Calculated properties

PBE+D3(BJ) run on WNbS3Te (P-6m2, No. 187) finished: E_f = -0.81 eV per atom
GGA-PBEsol run on trigonal Te (P3121) finished: volume per atom = 31.7 A^3/atom [measured: volume 34.00 Å³/atom (diffraction)]
MACE-MPA-0 (machine-learned potential) run on rutile MoO2 finished: volume per atom = 12.2 A^3/atom [measured: volume 11.02 Å³/atom (diffraction)]
PBE0 run on BN (F-43m), -1% biaxial strain in the (001) plane finished: calculated bandgap energy = 6.50 eV [measured: unstrained BN (zincblende, F-43m): band gap 6.3 eV (single crystal, indirect, band edge emission)]
GGA-PBEsol run on Hf4TiN5 (I4/mmm, No. 139) finished: volume per atom = 11.0 A^3/atom
rVV10 run on HfTa2Nb2C5 (R3m, No. 160) (remark: doubtful: it includes the strain energy of another functional's geometry) finished: E_f = -0.65 eV per atom
GLLB-SC run on GeSi2N4 (Pm, No. 6) finished: calculated bandgap energy = 5.47 eV
CHGNet 0.3.0 (machine-learned potential) run on Ba2Bi (I4/mmm, No. 139) finished: volume per atom = 47.6 A^3/atom
GGA-PBE run on Ni2In3 (P-3m1, No. 164), at 4 GPa finished: volume per atom = 17.7 A^3/atom [measured: Ni2In3 (P-3m1) at ambient pressure: volume 17.65 Å³/atom (diffraction)]
PBEsol+D3(BJ) run on HgZn2SeTe2 (I-4m2, No. 119) finished: volume per atom = 28.0 A^3/atom
r²SCAN run on Li4BaMgSi2 (Pmm2, No. 25), -3.6% biaxial strain in the (100) plane, other dimensions held (remark: doubtful) finished: N(E) within ~0.2 eV of EF = 0.103 states/eV per atom
HSEsol run on perovskite LaScO3, +1% biaxial strain in the (001) plane finished: calculated direct band gap = 5.872 eV [measured: unstrained LaScO3 (Pnma): band gap 6.0 eV (onset of optical conductivity)]
GGA-PBE run on CuGaOSe (P3m1, No. 156) (remark: doubtful) finished: ⟨vF⟩ = 3.272 10⁵ m/s
r²SCAN run on Sc2Ge2S5 (P-3m1, No. 164) (remark: doubtful: it includes the strain energy of another functional's geometry) finished: E_f = -1.26 eV per atom
GGA-PBE run on ZrSiC2 (P3m1, No. 156) finished: elastic tensor component C33 = 321.5 GPa, elastic tensor component C44 = 2.86 GPa, Poisson's ratio (Voigt–Reuss–Hill average) = 0.405, reciprocal of the direction-averaged inverse hole effective mass = 1.060 m₀
GGA-PBE run on CuAlNCl (R3m, No. 160) finished: E_f = -0.02 eV per atom
GGA-PBEsol run on α-CsPbBr3, +3% uniaxial strain along [110], other dimensions held finished: mean nearest-neighbour distance = 3.192 Å, minimum first-shell distance around Br = 2.931 Å, largest Br–ligand distance in the first coordination shell = 2.976 Å
GGA-PBE run on RbLiBa2Cl6 (P4/mmm, No. 123), at 3 GPa finished: average electron effective mass = 0.59 m₀
GGA-PBE run on CrTiC2 (R-3m) (remark: doubtful) finished: density = 5.593 g cm⁻³, mean nearest-neighbour distance = 2.078 Å, unit-cell parameter a = 2.958 Å, unit-cell edge length c = 14.56 Å, mean distance between the titanium site and the 6 closest atoms = 2.132 Å
GGA-PBE run on Ga4Al2P5As (Pmm2, No. 25), -1.5% uniaxial strain along [010] finished: calculated bandgap energy = 1.35 eV
GGA-PBEsol run on Ti2TaWAl8 (Imm2, No. 44), +0.75% uniaxial strain along [100] finished: volume per atom = 15.5 A^3/atom
PBE+U run on Na3AgMnO3 (Cc) finished: volume per atom = 16.9 A^3/atom
GFN1-xTB (tight binding) run on Ge5Si3 (Pmm2), +1.5% uniaxial strain along [100] finished: ΔE vs. the undeformed cell = 1.628 meV per atom, σ (uniaxial, tension positive) = 1.464 GPa
PET-OMAD-S (machine-learned potential) run on Pt2InP (Pmn21), -2% uniaxial strain along [001] finished: volume per atom = 16.8 A^3/atom
GGA-PBEsol run on SbSe3 (P4/mmm, No. 123), +1.8% shear strain between [001] and [100] (remark: doubtful) finished: ⟨vF⟩ = 10.57 10⁵ m/s
CHGNet 0.3.0 (machine-learned potential) run on ScGaAl2O6 (R3, No. 146), +4.5% biaxial strain in the (0001) plane, other dimensions held (remark: without LO-TO splitting) finished: highest optical phonon frequency at Γ = 608 1/cm
GGA-PBE run on TiHfSi (P63/mmc, No. 194), +1.2% biaxial strain in the (0001) plane finished: calculated bandgap energy = 0.00 eV
PBE+D3(BJ) run on Mo2Se3Te (P3m1, No. 156), +0.5% uniaxial strain along [11-20] finished: volume per atom = 20.8 A^3/atom
PET-OMat-S (machine-learned potential) run on Ni3B (Pnma, No. 62) finished: volume per atom = 9.4 A^3/atom [measured: volume 9.48 Å³/atom (293 K, diffraction)]
r²SCAN run on RuTiO4 (Cmmm, No. 65) finished: N(E) within ~0.2 eV of EF = 0.392 states/eV per atom, spin polarization around the Fermi energy = -90.38 %, maximum site-projected spin moment = 1.143 μ_B
GGA-PBEsol run on K4InTaCl12 (R-3m, No. 166), +1.5% biaxial strain in the (0001) plane (remark: doubtful) finished: average electron effective mass = 1.92 m₀
GGA-PBEsol run on Zn4SSe2Te (P3m1) finished: density = 5.242 g cm⁻³, mean nearest-neighbour distance = 2.430 Å, unit-cell parameter a = 4.010 Å, unit-cell edge length c = 26.35 Å, mean distance between the zinc site and the 4 closest atoms = 2.463 Å